Simulation summary

crystal, symmetry, case, functional, remark, result, measured
HfFeCo₄, "F4̄3m, No. 216", "Ni at the Co position, 1 in every 16 substituted", HSE, "doubtful: the cells may be in different spin or electronic states, so their differences needn't come from the stated change", substitution energy E_sub -0.7 eV, -
Li₂Ti₆O₁₃ (lithium hexatitanate), "C2/m, No. 12", -, WC, -, calculated largest energy gap near the Fermi level 3.007 eV; calculated HOMO-LUMO gap 3.007 eV, band gap 3.52 eV (powder)
gamma-CuTi-type TiAg, -, "(101) slab, 10.8 Å thick film", r²SCAN, -, calculated band gap E_g 0.0 eV, -
ScIn₂Se₄, "R3̄m, No. 166", "2D sheet, 1-layer slab", r2SCAN+D3(BJ), -, mean nearest-neighbour (NN) spacing 2.636 angstrom; geometric thickness (center to center of the outermost atoms) 10.55 angstrom; lattice parameter a 4.037 angstrom, -
FePtPdNi₅, "P4/mmm, No. 123", "Al at the Ni position (next to 4 Fe and 8 Ni), 1 in every 20 substituted", GGA-PBEsol, -, DOS near E_F (about ±0.4 eV) 1.145 states/eV per atom; spin polarization near E_F -37.93 %; net spin magnetization integrated over the cell 23.45 μB; maximum local spin moment 2.830 μB, -
Ti₄C₂SbP, "P6̄m2, No. 187", "neutral Sb antisite on the P site, 32-atom supercell, referenced to the pure elements", MS-PBEl, doubtful: it includes the strain energy of another functional's geometry, formation energy 2.2 eV, -
HgGe₂S₂, "R3̄m, No. 166", -, GGA-PBEsol, -, lowest ω_opt(Γ) (< 0 if imaginary) 14.10 1/cm, -
Mg₂Au₄AgZn, "P4/mmm, No. 123", "Cu at the Mg position (14-fold site), 1 in every 8 substituted", GGA-PBEsol, -, substitution energy E_sub 1.5 eV, -
Sb₂STe₂, "Pm, No. 6", "2D sheet, 1-layer slab", MS-B86bl, doubtful: it includes the strain energy of another functional's geometry, ΔE_f -0.1 eV atom⁻¹, -
Co₃Si, "P6₃/mmc, No. 194", "Re at the Si position, 1 in every 6 substituted", GGA-PBEsol, -, DOS near E_F (about ±0.4 eV) 1.282 states/eV per atom, -
MnFe4B2P, Fmmm, "Cl substituting for P, 1 in 4", GGA-PBEsol, -, lattice parameter a 7.663 angstrom; b 7.654 angstrom; cell length c 10.19 angstrom; average distance from the dopant site to its 10 nearest neighbors 2.392 angstrom; relative variation of the volume per atom 1.048 %, -
CaPtSb, "Pnma, No. 62", "Bi at the Sb position, 1 in every 8 substituted", r²SCAN, -, lattice parameter a 7.407 angstrom; b 4.604 angstrom; cell length c 7.932 angstrom; average distance from the dopant site to its 4 nearest neighbors 2.819 angstrom; relative variation of the volume per atom 0.907 %, -
Cr4GeC2As, P-6m2, "(11-20) surface, 7.3 Å film", GGA-PBEsol, doubtful, magnetic moment 0.3 Bohr magnetons per atom, -
Ti₂C (dititanium carbide), "Fd3̄m, No. 227", "Ge at the Ti position, 1 in every 32 substituted", DFT-LDA, -, DOS near E_F (about ±0.4 eV) 0.559 states/eV per atom, -
Fe₅Sn, "P3̄m1, No. 164", "(101̄0) slab, 3.5 Å thick film", r²SCAN, -, DOS near E_F (about ±0.2 eV) 0.636 states/eV per atom; maximum local spin moment 3.031 μB, -
Rb3CrH6, Fm-3m, "(110) surface, 12.3 Å film", PBEsol+DMFT, -, largest persistent d-electron local moment in the paramagnet 3.320 μB; max. instantaneous d moment 3.495 μB, -
YTaN₂O, "Pmc2₁, No. 26", -, rMGGAC, -, calculated band gap E_g 3.0 eV, "YTaN2O (alloy, Pnma): band gap 2.1 eV (diffuse reflectance)"
tetragonal PbTiO3, P4mm, "P substituting for Pb, 1 in 8", r²SCAN, -, lattice parameter a 3.876 angstrom; cell length c 4.293 angstrom; average distance from the dopant site to its 8 nearest neighbors 2.415 angstrom; relative variation of the volume per atom -2.619 %, -
CsInBr₃, "P1̄, No. 2", "S at the Br position (site 1 of 3), 1 in every 18 substituted", GGA-PBEsol, "doubtful: the cells may differ in a second way, such as a distortion that only some of them made, so their differences needn't come from the stated change", average nearest-neighbor distance at the doped site 2.424 angstrom, -
KAgF₃ (potassium trifluoroargentate(II)), "Pnma, No. 62", "(100) slab, 12.3 Å thick film", DFT-LDA, doubtful: it includes the strain energy of another functional's geometry, E_surf 0.4 J m-2, -
Ba₂AuP, "Fm3̄m, No. 225", "(110) slab, 13.8 Å thick film", GGA-PBEsol, -, E_surf 0.6 J m-2, -
MnTeMoO₆, -, "neutral Mn vacancy in a sheet, supercell size: 36 atoms", HSE, doubtful, electron affinity (EA) 5.5 eV, -
Zr2TaWSi2, Pmn21, -, MACE-MPA-0 (machine-learned potential), -, θ_D^el 427.0 K, -
ordered Hf₀.₈Zr₀.₂C, "I4/m, No. 87", "(110) slab, 20.7 Å thick film", HSE, -, DOS near E_F (about ±0.2 eV) 0.088 states/eV per atom, -
RbTiSe₂, -, "(001)-oriented film, thickness t ≈ 8 Å (ordered-cell indices), Te substitution at the outermost Se sites", GGA-PBEsol, -, ionization potential 4.2 eV, -
Ta6NbCo6, R-3m, -, r²SCAN, without LO-TO splitting, highest phonon wavenumber at q = 0 (without LO–TO splitting) 320 1/cm, -
Zr₆FeCo₅, "Cmmm, No. 65", -, HISS, -, magnetic moment 0.4 Bohr magnetons per atom, -
Ca₂Ni₃CuGa₄, "P4̄m2, No. 115", "neutral Cu antisite on the Ni site (5-fold site), supercell size: 30 atoms", GGA-PBEsol, -, DOS near E_F (about ±0.4 eV) 0.566 states/eV per atom, -
TaWGe, P-62m, -, GGA-PBEsol, -, DOS near E_F (about ±0.4 eV) 0.395 states/eV per atom, -
Zr₃Ti₃Ge₂P, "P6̄2m, No. 189", "Nb at the Ti position, 1 in every 9 substituted", HSE, -, DOS near E_F (about ±0.4 eV) 0.288 states/eV per atom, -
TaNb₂WSe₈, "Imm2, No. 44", "neutral W antisite on the Nb site, 24-atom supercell, referenced to the pure elements", r²SCAN, doubtful: it includes the strain energy of another functional's geometry, formation energy 1.1 eV, -
TiSi₃TaC₅, "P3m1, No. 156", "neutral Ti vacancy, 40-atom supercell, referenced to the pure elements", r2SCAN+SOC, -, formation energy 6.1 eV, -